Computed values

[GGA-PBEsol] KLi2ScSb2 (#12): K0 = 29 GPa
[r²SCAN] SrCa2Zn9 (#166): K0 = 59 GPa
[GGA-PBEsol] Ti5PdSb2 (#140): K0 = 136 GPa
[rVV10] Sn3S4Te2 (C2/m): K0 = 26 GPa
[PET-OMat-S+D3(BJ) (machine-learned potential)] Bi2SSe2 (Cm): K0 = 35 GPa
[SevenNet-l3i5 (machine-learned potential)] PtTe5 (#10): K0 = 24 GPa
[GGA-PBEsol] WS2O (#67): K0 = 38 GPa
[MACE-MPA-0 (machine-learned potential)] AgAuCu4Ga2Te8 (Imm2): K0 = 45 GPa
[PET-OMat-S (machine-learned potential)] Pd12AlCd3 (#229): K0 = 138 GPa
[PET-OMat-S (machine-learned potential)] Ga4Al2PBi4Sb (#1): K0 = 41 GPa
[PET-MAD-S 1.6 (machine-learned potential)] scheelite-type YVO4: K0 = 148 GPa; vs measured: bulk modulus 138 GPa (powder, high-pressure XRD)
[MACE-MPA-0 (machine-learned potential)] SrAl2Ge2O8 (P-3): K0 = 80 GPa